First-principles data

Task: estimate the r2SCAN meta-GGA result for monoclinic In₄Al₂N₅As (Cm).
Answer: length of lattice vector a 13.38 angstrom, length of lattice vector b 3.436 angstrom and c-axis lattice parameter 8.332 angstrom

Q: What does r2SCAN meta-GGA give for a (001) slab of SrNi₂In₂ (around 10 Å in thickness, indices relative to the ordered structure's axes, outermost In exchanged for Tl) (remark: doubtful)?
A: The density of states within about 0.2 eV of the Fermi energy is 0.646 states/eV per atom.

Q: What does r2SCAN meta-GGA give for the (100) facet of orthorhombic Ga₃N₂P (Imm2) (8.5 Å thick layer)?
A: The valence band maximum below the vacuum level is 5.61 eV.

Task: estimate the r2SCAN meta-GGA result for a (110) slab of VCoAs (around 8 Å in thickness, indices relative to the ordered structure's axes, outermost Co exchanged for Ir).
Answer: EA 4.76 eV

Task: estimate the PBEsol+SOC result for the (101) surface of PrFe2Si2 (I4/mmm) (3.6 Å film).
Answer: net magnetic moment μ 0.12 μB per atom

Q: What does HSE06 hybrid DFT give for In2ZrF6 (C2/m)?
A: The closest atom–atom distance is 1.999 angstrom.

Q: What does HSE06 hybrid DFT give for the (110) surface of ScNbRuRh (F-43m) (11.2 Å film)?
A: The computed band gap is 0.00 eV.

Q: What does DFT (PBEsol) give for the (100) facet of monoclinic AgPb₂ClBr₄ (C2/m) (17.8 Å thick layer)?
A: The surface energy γ is 0.35 J/m².

Task: estimate the MS-PBEl result for hexagonal NbIrCo (P6₃/mmc) (remark: doubtful: it includes the strain energy of another functional's geometry).
Answer: ΔH_f -0.41 eV per atom

Q: What does HSE06 hybrid DFT give for rhenium incorporated on the zinc sublattice in zinc-blende ZnTe (1 of 16 replaced) (remark: doubtful)?
A: The computed widest DOS gap near the Fermi level E_F is 0.734 eV.
Experimentally, undoped ZnTe (F-43m) has a band gap of 2.26 eV.

Q: What does r2SCAN meta-GGA give for silver incorporated on the copper sublattice in monoclinic RuNi₂Cu (Cm) (1 of 9 replaced) (remark: doubtful: two programs disagree under PBEsol)?
A: The total magnetization of the cell is 18.34 Bohr magnetons.

Q: What does HSE06 hybrid DFT give for a neutral silver vacancy defect in tetragonal LiSr₂AgO₄ (P4/mmm) (periodic cell with 32 atoms) (remark: doubtful)?
A: The computed widest DOS gap near the Fermi level E_F is 1.105 eV.

Task: estimate the SG4 result for the (10-10) surface of Y3PtGa3Sn2 (P-62m) (12.5 Å film).
Answer: electron work function 3.32 eV

Q: What does MACE-MPA-0 (machine-learned potential) give for copper incorporated on the vanadium sublattice in A15 V₃Ge (1 of 24 replaced)?
A: The substitution energy E_sub is 0.90 eV.

Task: estimate the r2SCAN+SOC result for B substituting for C (site 1 of 3) in Ti2W2AlC3 (P63mc) (16.7% B).
Answer: density of states within about 0.4 eV of the Fermi energy 0.243 states/eV per atom

Q: What does PBEsol+DMFT give for hexagonal TiMoCN (P6₃mc)?
A: The maximum PM-phase persistent d-shell moment is 0.199 Bohr magnetons and the maximum instantaneous local moment of a d shell is 1.727 Bohr magnetons.